DFT results

Formula	Space group	System	Theory	Result	observed
MgZnO2	R-3m	Al substituting for Zn, 1 in 8	r2SCAN	a-axis lattice constant 3.006 angstrom; unit cell dimension c 29.41 angstrom; average of the 6 shortest interatomic distances from the doping site 1.968 angstrom; atomic volume change ΔΩ/Ω<sub>0</sub> 0.835 %	-
AlHf	P-6m2, No. 187	-	PBE	a-axis lattice constant 3.062 angstrom; unit cell dimension c 4.850 angstrom; D<sub>calc</sub> 8.664 g/cc; mean NN distance 3.001 angstrom; shortest nearest-neighbor distance 3.001 angstrom	AlHf (Bf type, Cmcm): density = 8.97 g/cm³ (powder, directly measured density)
Pd<sub>2</sub>RhIr	C2/m, No. 12	-	PBEsol	a-axis lattice constant 8.994 angstrom; b lattice parameter 2.715 angstrom; unit cell dimension c 4.703 angstrom; D<sub>calc</sub> 14.92 g/cc; mean NN distance 2.700 angstrom; interaxial angle β in the conventional cell 100.0 °	-
NbSiAs	P4/nmm, No. 129	-	PBEsol	a-axis lattice constant 3.476 angstrom; unit cell dimension c 7.877 angstrom	a = 3.491, c = 7.899 Å
Al<sub>2</sub>Ga	C2/c, No. 15	-	PBEsol	a-axis lattice constant 4.993 angstrom; b lattice parameter 8.690 angstrom; unit cell dimension c 4.885 angstrom	-
Li2ZrMoO6	R3	-	PBE	a-axis lattice constant 5.223 angstrom; unit cell dimension c 14.03 angstrom	-
Al<sub>2</sub>Zn	P-3m1, No. 164	zinc-site nickel, -3% biaxial strain in the (0001) plane (cubic {111}), 1 in 9 substituted	PBE	a-axis lattice constant 2.741 angstrom; unit cell dimension c 7.053 angstrom; average of the 12 shortest interatomic distances from the doping site 2.722 angstrom; atomic volume change ΔΩ/Ω<sub>0</sub> -1.647 %	-
Pt<sub>2</sub>SSe<sub>3</sub>	P3m1, No. 156	-	PBE+D3(BJ)	a-axis lattice constant 3.725 angstrom; unit cell dimension c 9.544 angstrom	-
CdAuLi<sub>2</sub>	Fm-3m, No. 225	gold-site mercury, 25% Hg-doped	r2SCAN	a-axis lattice constant 6.376 angstrom; average of the 8 shortest interatomic distances from the doping site 2.805 angstrom; atomic volume change ΔΩ/Ω<sub>0</sub> 2.486 %	-
AlGaInN<sub>3</sub>	P3m1, No. 156	aluminum-site silicon, on 1 of 4 sublattice sites	PBEsol	a-axis lattice constant 3.251 angstrom; unit cell dimension c 8.104 angstrom; average of the 4 shortest interatomic distances from the doping site 1.826 angstrom; atomic volume change ΔΩ/Ω<sub>0</sub> -0.073 %	-
A-type yttrium oxide	-	-	PBEsol	a-axis lattice constant 3.637 angstrom; unit cell dimension c 5.785 angstrom	-
NaH<sub>6</sub>TeO<sub>6</sub>F	R3, No. 146	-	PBE	a-axis lattice constant 6.116 angstrom; unit cell dimension c 13.50 angstrom	-
CaBe2CS	P3m1	under +1.2% of biaxial strain in the (0001) plane (on the ordered crystal's own axes)	PBE	a-axis lattice constant 3.473 angstrom; unit cell dimension c 6.327 angstrom	-
B3PAs2	Imm2	Se substituting for As, 1 in 10	r2SCAN	a-axis lattice constant 3.317 angstrom; b lattice parameter 10.01 angstrom; unit cell dimension c 4.700 angstrom; average of the 4 shortest interatomic distances from the doping site 2.119 angstrom; atomic volume change ΔΩ/Ω<sub>0</sub> 0.216 %	-
Ta<sub>2</sub>O<sub>5</sub> (tantalum pentoxide)	Pbam, No. 55	-	PBE	a-axis lattice constant 5.783 angstrom; b lattice parameter 12.04 angstrom; unit cell dimension c 3.613 angstrom; D<sub>calc</sub> 5.832 g/cc; mean NN distance 1.869 angstrom; avg. distance from Ta to its 5 NNs 1.937 angstrom	Ta2O5 (phase not stated): density = 8.311 g/cm³
Sn<sub>4</sub>Si<sub>4</sub>C<sub>5</sub>Ge<sub>3</sub>	Pm, No. 6	-	r2SCAN	a-axis lattice constant 6.364 angstrom; b lattice parameter 3.533 angstrom; unit cell dimension c 12.09 angstrom	-
MgSiTe3	R3m, No. 160	Ge_Si defect, substitution level 1/7	rVV10	a-axis lattice constant 4.000 angstrom; unit cell dimension c 31.00 angstrom; average of the 6 shortest interatomic distances from the doping site 2.954 angstrom; atomic volume change ΔΩ/Ω<sub>0</sub> 0.529 %	-
ZrHfS<sub>4</sub>	I-4m2, No. 119	-	r2SCAN	a-axis lattice constant 5.048 angstrom; unit cell dimension c 11.18 angstrom; D<sub>calc</sub> 4.640 g/cc; mean NN distance 2.522 angstrom; shortest nearest-neighbor distance 2.507 angstrom	-
CsCl-type HgLa	Pm-3m, No. 221	lanthanum-site sodium, on 1 of 16 sublattice sites	PBE	a-axis lattice constant 3.906 angstrom; average of the 8 shortest interatomic distances from the doping site 3.384 angstrom; atomic volume change ΔΩ/Ω<sub>0</sub> -0.594 %	-
Sn<sub>3</sub>Ge<sub>2</sub>SiN<sub>8</sub>	Pm, No. 6	tin-site antimony (site 3 of 3), on 1 of 9 sublattice sites	PBE	a-axis lattice constant 8.455 angstrom; b lattice parameter 3.247 angstrom; unit cell dimension c 8.487 angstrom; average of the 4 shortest interatomic distances from the doping site 2.052 angstrom; atomic volume change ΔΩ/Ω<sub>0</sub> 0.889 %	-
2H-MoSe2	P63/mmc	Nb substituting for Mo, under +3.6% of biaxial strain in the (0001) plane, 1 in 8	rev-vdW-DF2	a-axis lattice constant 3.396 angstrom; unit cell dimension c 12.76 angstrom; average of the 6 shortest interatomic distances from the doping site 2.591 angstrom; atomic volume change ΔΩ/Ω<sub>0</sub> -0.611 %	-
rock salt potassium chloride	-	chlorine-site oxygen, on 1 of 16 sublattice sites	PBEsol	a-axis lattice constant 6.184 angstrom; average of the 6 shortest interatomic distances from the doping site 2.941 angstrom; atomic volume change ΔΩ/Ω<sub>0</sub> -1.857 %	-
BiPtTe	P2<sub>1</sub>3, No. 198	-	PBE	a-axis lattice constant 6.768 angstrom; D<sub>calc</sub> 11.39 g/cc; mean NN distance 2.789 angstrom; shortest nearest-neighbor distance 2.770 angstrom	BiPtTe (maslovite, Pa-3): density = 11.81 g/cm³
corundum-type Ti2O3	R-3c	-	PBE	a-axis lattice constant 5.105 angstrom; unit cell dimension c 14.02 angstrom; D<sub>calc</sub> 4.525 g/cc; mean NN distance 2.022 angstrom; shortest nearest-neighbor distance 2.022 angstrom	a = 5.148, c = 13.63 Å (corundum type), density = 4.6 g/cm³ (hexagonal, theoretical density)